First-principles data

At the hybrid DFT (HSE06) level, Ga2Sc2AlN5 in R3m (at p = 12 GPa) shows a calculated smallest direct gap of 2.538 eV.
At the B3LYP level, cinnabar CdTe in P3121 shows a calculated smallest direct gap of 1.284 eV. In experiments on CdTe (F-43m), the band gap is 1.45 eV (bulk).
According to hybrid DFT (HSE06), MgBe2S3 in Cc has a calculated smallest direct gap of 4.404 eV.
At the BLYP level, Ca2Cu2PAs in P-6m2 (+1.6% [1-100] uniaxial strain) shows a calculated smallest direct gap of 0.461 eV.
At the hybrid DFT (HSE06) level, In5PAs4 in I-4 shows a calculated smallest direct gap of 0.554 eV.
According to B3PW91, tetragonal AgInS2 has a calculated smallest direct gap of 1.748 eV. Measurements on it find a band gap of 1.87 eV (tetragonal chalcopyrite).
At the hybrid DFT (HSE06) level, Be3Zn2SeTe4 in R3m (-2.25% [11-20] uniaxial strain) shows a calculated smallest direct gap of 2.071 eV.
According to DFT-PBEsol, Ag2ZnSiO4 in Pc (+1% [001] uniaxial strain) has a calculated smallest direct gap of 0.643 eV.
At the hybrid DFT (HSE06) level, YHf2NbO8 in I-4 (cell parameters taken from ScHf2NbO8) shows a calculated smallest direct gap of 5.209 eV.
At the hybrid DFT (HSE06) level, NaGaPbO4 in I-4 (cell parameters taken from NaGaGeO4) shows a calculated smallest direct gap of 3.068 eV.
According to DFT (r2SCAN), BeZnSe2 in P3m1 has a calculated smallest direct gap of 2.860 eV.
According to GW (G0W0@LDA), zinc blende ZnO has a calculated smallest direct gap of 2.271 eV. Measurements on it find a band gap of 3.27 eV (zinc blende).
At the DD-RSH-CAM+SOC level, Ba2C3 in Pnnm shows a calculated smallest direct gap of 1.858 eV.
At the GW (G0W0@r2SCAN) level, Sr2ZnSe2F2 in P-4m2 (cell parameters taken from Sr2ZnTe2F2) shows a calculated smallest direct gap of 3.013 eV.
According to mTASK, GaAl2P2As in I-4m2 has a calculated smallest direct gap of 2.780 eV.
At the SG4 level, cubic BaZrO3 in Pm-3m (sheared by +1.5% between the [110] and [001] axes) shows a calculated smallest direct gap of 3.292 eV. Measurements on unstrained BaZrO3 (cubic perovskite, Pm-3m) find a smallest direct gap of 5.3 eV (Γ-Γ).
According to hybrid DFT (HSE06), Ga2SSe2 in Cm has a calculated smallest direct gap of 1.757 eV.
At the PBE0-1/3 level, c-BN (-1% [111] uniaxial strain) shows a calculated smallest direct gap of 12.09 eV. Experimentally, BN (hexagonal layered, P63/mmc) has a smallest direct gap of 6.36 eV (film, 300 K, photocurrent excitation spectroscopy).
At the hybrid DFT (HSE06) level, Ga8PAs6Sb in R3m shows a calculated smallest direct gap of 0.511 eV.
According to WC, ScGaO3 in Pcca has a calculated smallest direct gap of 3.694 eV.
According to HSE12s, Ca2ZrSnN4 in P2/m (at 4 GPa) has a calculated smallest direct gap of 2.386 eV.
According to DFT (r2SCAN), ZrPt2SSe5 in P3m1 (+2.25% [0001] uniaxial strain) (remark: doubtful: the gap is so narrow that the bands may be crossed or inverted) has a calculated smallest direct gap of 0.915 eV.
According to WC, AgLaO2 in R-3m has a calculated smallest direct gap of 3.050 eV.
According to DFT-PBEsol, rock-salt SrO in Fm-3m (+2.25% uniaxial strain along [001], other dimensions held) has a calculated smallest direct gap of 3.247 eV. Experiment gives unstrained SrO (NaCl type, Fm-3m) a smallest direct gap of 5.79 eV (single crystal, 2 K, direct gap at X point).
According to DFT (LDA), Cd5HgS5Se in P3m1 (remark: doubtful: the gap is so narrow that the bands may be crossed or inverted) has a calculated smallest direct gap of 0.133 eV.
According to PBEsol+D3(BJ)+U, HgZn3Se4 in R3m has a calculated smallest direct gap of 0.238 eV.
At the DFT (r2SCAN) level, SrTa2O6 in P4/mmm shows a calculated smallest direct gap of 3.248 eV. When SrTa2O6 (orthorhombic, Pnma) is measured, the band gap is 4.4 eV.
According to HSE06+D3(BJ), 3R-MoS2 (+3% [11-20] uniaxial strain, lateral dimensions fixed) has a calculated smallest direct gap of 1.995 eV.
According to SCAN, AlB3P4 in Cm (+0.8% biaxial strain in the (010) plane) has a calculated smallest direct gap of 1.069 eV.
According to HISS, Cu3PSe4 in P-43m (remark: doubtful) has a calculated smallest direct gap of 1.182 eV. When Cu3PSe4 (Pmn21) is measured, the band gap is 1.35 eV (optical band gap).
At the hybrid DFT (HSE06) level, Sr3Ca3GeO8 in C2/m ((001)-plane biaxial strain: -1.5%) shows a calculated smallest direct gap of 3.739 eV.
At the GW (G0W0@r2SCAN) level, BS in R3m shows a calculated smallest direct gap of 4.647 eV.